We ran LDA on Al₃W₈C [No. 89] and found that its density of states within about 0.4 eV of the Fermi level is 0.644 states/eV per atom. When SnZnAs₂ [No. 160] is calculated with AM05 (remark: doubtful: it includes the strain energy of another functional's geometry), the formation energy is -0.13 eV per atom. In experiments on SnZnAs2 (I-42d), the formation enthalpy is -58.6 kJ/mol. When Rb₄Sr₄AsPBi₂ [No. 107] (cell parameters taken from Cs₄Sr₄AsPBi₂) is calculated with r2SCAN (remark: without LO-TO splitting), the highest zone-center phonon is 182 cm⁻¹. We ran TM on GaVF₆ [No. 148] (+0.75% (0001) biaxial strain) and found that its largest spin moment on one atom is 1.830 μB, its energy relative to the unstrained cell is -0.304 meV/atom and its mean in-plane stress, positive in tension is 0.343 GPa. When In [No. 229] is calculated with PBEsol, the density of states within about 0.2 eV of the Fermi level is 0.457 states/eV per atom, the mean Fermi velocity is 15.30 10⁵ m/s, the Drude plasma energy (mean over directions) is 10.68 eV and the resistivity times mean free path, ρλ (mean over directions) is 6.776 10⁻¹⁶ Ω m². In experiments on In (I4/mmm), the plasma energy is 10.9 eV (unrestricted Drude plus two-Lorentz fit). We ran r2SCAN on β-TeO₃ (+3% [0001] uniaxial strain, lateral dimensions fixed) and found that its lowest optical phonon at the zone centre (negative if imaginary) is 217.2 cm⁻¹, its mean electronic relative permittivity is 4.726 and its long-wavelength refractive index (mean over directions) is 2.174. We ran TM on CuCa₂Si [No. 225] (cell parameters taken from Ca₂AgSi) and found that its density of states within about 0.2 eV of the Fermi level is 0.448 states/eV per atom and its mean Fermi velocity is 5.132 10⁵ m/s. We ran LDA on CoZn₃N [No. 123] and found that its magnetic moment is 0.10 μB per atom. When Mn9Co2Pt [P-3m1] is calculated with TM (remark: doubtful: it includes the strain energy of another functional's geometry), the formation energy is 0.07 eV per atom. When SiGe₃C₄ [No. 215] is calculated with HSE06 (remark: doubtful: it includes the strain energy of another functional's geometry), the energy of mixing from SiC and GeC in the F-43m structure is 5.881 meV/atom. We ran r2SCAN on AgCa₂LiBr₆ [No. 146] (remark: doubtful) and found that its hole mass (harmonic mean over directions) is 3.053 m_e. When Mg₂Be₂OTe₃ [No. 115] is calculated with PBEsol, the hole mass (harmonic mean over directions) is 0.424 m_e. When CaBa₂S₃ [No. 71] is calculated with PET-OMAD-S (machine-learned potential), the lowest optical phonon at the zone centre (negative if imaginary) is 64.90 cm⁻¹. We ran LDA on SrPbSn2O6 [R3] (remark: doubtful: it includes the strain energy of another functional's geometry) and found that its energy of mixing from PbSnO3 and SrSnO3 in the R-3 structure is 1.555 meV/atom. When VNbTa₄N₆ [No. 174] is calculated with rMS-RPBEl, the volume is 11.1 Å³ per atom. We ran LDA on WMoC₂ [No. 194] and found that its volume is 10.1 Å³ per atom. We ran PBEsol on Al₂RuTi [No. 216] (at a pressure of 12 GPa) and found that its volume is 13.3 Å³ per atom. When Ta2Mn3Si [R-3m] is calculated with PBEsol+DMFT, the calculated band gap is 0.00 eV. When rock-salt InN (+3% [110] uniaxial strain) is calculated with HSE06, the lowest optical phonon at the zone centre (negative if imaginary) is 218.1 cm⁻¹. When Ag₂O₃ [No. 43] (+3% [001] uniaxial strain) is calculated with DD-RSH-CAM+SOC, the calculated smallest direct gap is 2.567 eV. When W₂Ba₃O₉ [No. 166] is calculated with PBEsol, the formation energy is -2.76 eV per atom. When TiCoGe [P-62m] is calculated with PBEsol, the spin polarisation near the Fermi level is 6.11 % and the largest spin moment on one atom is 0.142 μB. When SnNi₄Y [No. 65] is calculated with PBEsol, the volume is 14.8 Å³ per atom. We ran MS2 on Cu2Al7 [P-31m] (on the lattice of Ag2Al7) (remark: doubtful) and found that its density of states within about 0.2 eV of the Fermi level is 0.360 states/eV per atom.